## rutile MgF2 (P42/mnm), -1% biaxial strain in the (001) plane
PBEsol results
average volume per atom: 11 Å^3/atom
expt.: unstrained MgF2 (P42/mnm): volume = 10.73 Å³/atom (diffraction)